PBE predicts that InAl3O6 (space group R-3, #148) (R3 ordering, 12% unlike pairs) has a direction-averaged hole mass m_h (harmonic mean) of 1.868 m0.

r2SCAN predicts that Ge5STe4 (space group Cm, #8) (biaxially strained by +1.2% in the (001) plane) has a direction-averaged hole mass m_h (harmonic mean) of 0.253 m0, an energy difference ΔE with respect to the unstrained lattice of 1.103 meV per atom and a mean in-plane stress σ_∥ (positive = tensile) of 0.614 GPa.

revTPSS predicts that VMo3Ge4Si4 (space group Imm2, #44) has a ΔE_f of -0.5 eV atom⁻¹.

PBE gives NbW3CN3 (space group Cm, #8) a DOS within ~0.2 eV of E_F of 0.364 states/eV per atom.

PBEsol predicts that Co2NiAl (space group I4/mmm) has a mean atomic volume of 11 A^3/atom.

PBE predicts that Cd3F2Br2Cl2 (space group Fmmm, #69) (ε_[001] = -0.5%, uniaxial) has a mean atomic volume of 30 A^3/atom.

PET-OMAD-S (machine-learned potential) gives BaAl2ZrO6 (space group R32, #155) a mean atomic volume of 11 A^3/atom.

PBE predicts that NaLaZrTiO6 (space group P2/m, #10) has a ΔE_f of -3.1 eV atom⁻¹.

PBE+D3(BJ) gives Al4TeSeS2 (space group P3m1, #156) a mean atomic volume of 24 A^3/atom.

PBEsol gives In2AlSb2As (space group P3m1, #156) a K_0 of 50 GPa.

rVV10+SOC gives W2ZrN3 (space group P3m1, #156) a DOS within ~0.4 eV of E_F of 0.501 states/eV per atom.

LDA predicts that SnSi3Ge4 (space group R3m, #160) has a mean atomic volume of 22 A^3/atom.

PBE gives LaSc2SbO6 (space group R32, #155) a density ρ of 5.550 g/cc, a mean nearest-neighbour distance of 2.143 Å, a lattice parameter a of 5.757 Å, a c-axis lattice parameter of 13.97 Å and an avg. NN distance at the Sb site (3 neighbors) of 2.237 Å.

PBEsol gives HfZr3C4 (space group Pm-3m, #221) (ε_[111] = -2%, uniaxial) a DOS within ~0.2 eV of E_F of 0.132 states/eV per atom, an energy difference ΔE with respect to the unstrained lattice of 6.398 meV per atom and a uniaxial stress σ (positive in tension) of -7.915 GPa.

When BaS (Fm-3m) is measured, the volume is 32.58 Å³/atom (diffraction). WC predicts that rock-salt BaS (space group Fm-3m, #225) has a mean atomic volume of 32 A^3/atom.

PBEsol predicts that ScGaAl2N4 (space group Pm, #6) (biaxially strained by +3% in the (010) plane) (remark: doubtful) has a direction-averaged hole mass m_h (harmonic mean) of 1.298 m0.

MACE-MPA-0+D3(BJ) (machine-learned potential) predicts that MgZn4O5 (space group R3m, #160) has a K_0 of 136 GPa.

PBE predicts that LaVSb3 (space group Pbcm, #57) has a ΔE_f of -0.6 eV atom⁻¹.

RPBE gives Fe3Ni (space group Pm-3m) (on the lattice of Fe3Pt) a DOS within ~0.2 eV of E_F of 1.261 states/eV per atom, a spin polarization ratio near the Fermi energy of -75.54 % and a maximum site-projected spin moment of 2.768 Bohr magnetons.

PBE gives Li2CoTiO4 (space group P-1) a mean atomic volume of 9 A^3/atom.

PET-OMAD-S (machine-learned potential) gives a sheet of MoSe2 a frequency of the lowest Γ-point optical mode (negative values denote imaginary frequencies) of 163.5 cm⁻¹.

PET-OMAD-S (machine-learned potential) predicts that Hf2CP (space group R-3m, #166) has a mean atomic volume of 15 A^3/atom.

PBE+D3(BJ) gives V2S3Se (space group P3m1, #156) (keeping the Sn2S3Se lattice) a DOS within ~0.4 eV of E_F of 1.007 states/eV per atom, a spin polarization ratio near the Fermi energy of 84.07 % and a maximum site-projected spin moment of 1.383 Bohr magnetons.

r2SCAN+rVV10 gives PbSi3C2Ge2 (space group P3m1) a DOS within ~0.4 eV of E_F of 0.235 states/eV per atom.

PBE predicts that NdFe4Sn2 (space group I4/mcm, #140) has a mean atomic volume of 18 A^3/atom.

PBE predicts that Ga2SeS (space group Pmn2_1, #31) has a mean atomic volume of 26 A^3/atom.

PBE+rVV10L+U gives Pb2SnTiO6 (space group P4/mmm, #123) (remark: doubtful) a direction-averaged hole mass m_h (harmonic mean) of 0.531 m0.

PBEsol predicts that GaAl2PAs2 (space group P3m1, #156) (under 3 GPa) has a volumetric change of -3.570 %.

PBEsol gives ZnZrH6 (space group R-3m, #166) a density ρ of 5.101 g/cc, a mean nearest-neighbour distance of 1.873 Å, a lattice parameter a of 3.336 Å, a c-axis lattice parameter of 16.48 Å and an avg. NN distance at the Zn site (8 neighbors) of 1.955 Å.

PBE gives MoCoZn2 (space group P4/mmm, #123) ([001], [110] shear strain component = +2.25%) a DOS within ~0.2 eV of E_F of 1.092 states/eV per atom, a Fermi-surface average of v_F of 2.583 10⁵ m/s, a spin polarization ratio near the Fermi energy of -57.35 %, a maximum site-projected spin moment of 1.605 Bohr magnetons, an energy difference ΔE with respect to the unstrained lattice of 1.962 meV per atom and a tangential stress of 2.079 GPa.

PBEsol gives NbCoAl2 (space group I-4m2, #119) a mean atomic volume of 14 A^3/atom.

WC predicts that Zr3TiN2 (space group Amm2, #38) has a DOS within ~0.4 eV of E_F of 0.536 states/eV per atom.